{"compound": "wurtzite CdTe", "system": "biaxially strained by +1% in the (0001) plane", "method": "DFT (PBEsol)", "volume [Å³ per atom]": 34.7, "observed": "unstrained CdTe (F-43m): volume = 34.01 Å³/atom (diffraction)"}
{"compound": "Ti4HgPbC2", "space_group": "P-6m2, hexagonal", "method": "DFT (PBEsol)", "volume [Å³ per atom]": 14.8}
{"compound": "In2GaAsSb2", "space_group": "Imm2, orthorhombic", "system": "biaxially strained by +2.4% in the (010) plane", "method": "DFT (PBEsol)", "min. optical phonon freq. at Γ (imag. as negative) [cm-1]": 41.91}
{"compound": "ReMoO6", "space_group": "P21/m, monoclinic", "system": "under +2.25% shear between [001] and [010]", "method": "DFT (PBE)", "average nearest-neighbor distance ⟨d_NN⟩ [Å]": 1.845, "minimum first-shell coordination distance d_min of Re [Å]": 1.804, "largest Re–ligand distance in the first coordination shell [Å]": 2.019}